Computed values

Compound & Symmetry & System & experiment & Functional & Remark & Volume [Å3/atom] \\
\hline
Mg$_{3}$SnSi$_{2}$O$_{8}$ & C2/m & (100)-plane biaxial strain: +2% & - & SevenNet-0 (machine-learned potential) & - & 13 \\
1T-TiTe2 & P-3m1 & -1% biaxial strain in the (11-20) plane & unstrained TiTe2 (P-3m1): volume 26.76 Å³/atom (diffraction) & rVV10 & - & 28 \\
UNi$_{2}$Al$_{3}$ & P6/mmm & - & - & GGA-PBEsol & not the ground state & 15 \\
HfSn$_{2}$SSe$_{5}$ & P3m1 & -0.75% [1-100] uniaxial strain & - & r2SCAN+D3(BJ) & - & 25 \\
Ca$_{2}$CuInO$_{3}$S & P4/nmm & - & - & MACE-MPA-0 (machine-learned potential) & - & 16 \\
LaPtBiO & P4/nmm & - & - & GGA-PBEsol & - & 20 \\
In$_{4}$CuO$_{7}$ & C2/m & - & - & r2SCAN+rVV10 & - & 13 \\
Cd$_{3}$Zn$_{3}$SeTe$_{5}$ & P3m1 & - & - & GGA-PBEsol & - & 30 \\
Cs$_{2}$LiCoC$_{6}$N$_{6}$ & Fm-3m & - & - & PET-OMat-S (machine-learned potential) & - & 19 \\
NiAg$_{8}$In$_{5}$ & Amm2 & under 10 GPa & - & r²SCAN & - & 17 \\
Rb$_{2}$Cu$_{2}$STe & Amm2 & -3% [010] uniaxial strain & - & PET-MAD-S 1.6 (machine-learned potential) & - & 34 \\
Pb$_{2}$BeZnSe$_{4}$ & Pmmm & - & - & vdW-DF2 & - & 28 \\
UCuSn & P63/mmc & +1% biaxial strain in the (0001) plane & - & CHGNet 0.3.0 (machine-learned potential) & - & 20 \\
Ba$_{2}$PtNi$_{3}$ & R-3m & - & - & HSE & - & 19 \\
Ti$_{2}$Pt$_{6}$B & Fm-3m & - & - & SevenNet-l3i5 (machine-learned potential) & - & 15 \\
C$_{4}$HP$_{5}$ & P2$_{1}$/c & - & - & r2SCAN+D3(BJ) & - & 18 \\
MnAg$_{5}$ & Cmmm & - & - & r²SCAN & - & 17 \\
LaCoIr$_{4}$ & Cmmm & under 10 GPa & - & GGA-PBEsol & - & 16 \\
Al$_{2}$Cu & P-3m1 & - & Al2Cu (I4/mcm): volume 14.96 Å³/atom (diffraction) & r²SCAN & - & 14 \\
ScTiHf$_{2}$Pd$_{12}$ & I4/mmm & -1.5% [100] uniaxial strain & - & SevenNet-0 (machine-learned potential) & - & 16 \\
CoCN$_{2}$ & P6$_{3}$/mmc & - & - & PET-OMat-S (machine-learned potential) & - & 9 \\
Mo2IrAg2Pt3 & Pmm2 & -3% uniaxial strain along [001] & - & HSE & - & 15 \\
BaCrO4 & I41/a & at 2.5 GPa & BaCrO4 (Pnma) at ambient pressure: volume 15.38 Å³/atom (diffraction) & CHGNet 0.3.0 (machine-learned potential) & - & 16 \\
BaPdO3 & P63/mmc & - & - & HSE & - & 15 \\